PbF2 [Fm-3m] | r2SCAN's bands and phonons, by Fröhlich's formula | Fröhlich coupling α of the more strongly coupled carrier, with r2SCAN's phonons: 10.5
CsRbSn2O3 [R-3m], start: HSE06 | derived from G0W0 from HSE06 | widening of HSE06's gap by G0W0: 0.98 eV
PdRhO4 [P2/m, monoclinic] | DFT-PBEsol | volume: 10.3 Å³ per atom
FeTiNbO6 [Pna21] | r2SCAN+U | magnetic moment: 0.00 μB per atom
Li2Ca2Ta3O10 [I4/mmm, tetragonal] | DFT-r2SCAN | formation energy: -3.04 eV per atom
CaV2B6 [P6/mmm, hexagonal] | DFT-PBE | shear modulus: 196.8 GPa | Young's modulus: 449 GPa
Li2TlSb [Fm-3m, cubic] | DFT-PBE | formation energy: -0.42 eV per atom
Cs5GdS4 [I-4, tetragonal] | DFT-PBE | calculated least direct gap: 1.91 eV
CrOF2 [Cc, monoclinic] | r2SCAN+U | calculated band gap: 0.34 eV
EuGdAgS3 [C2/m, monoclinic] | r2SCAN+rVV10 | volume: 22.9 Å³ per atom
Gd3UN4 [I4/mmm, tetragonal] | DFT-r2SCAN (remark: the magnetic order is undecided) | magnetic moment: 0.00 μB per atom
BaNbF7 [R3, rhombohedral] | DFT-r2SCAN | magnetic moment: 0.00 μB per atom
Ba2VWO6 [R-3m, rhombohedral] | r2SCAN+U | volume: 13.9 Å³ per atom
Na2PdC2 [P4/mmm, tetragonal] | DFT-HSE06 | calculated band gap: 0.00 eV; vs expt.: Na2PdC2 (P-3m1): smallest direct gap = 2.09 eV (powder, diffuse reflectance)
La2CrReN6 [Fm-3m, cubic] | DFT-PBEsol | magnetic moment: 0.00 μB per atom
K2CuFeF6 [Fm-3m, cubic] | r2SCAN+U | magnetisation: 0.00 T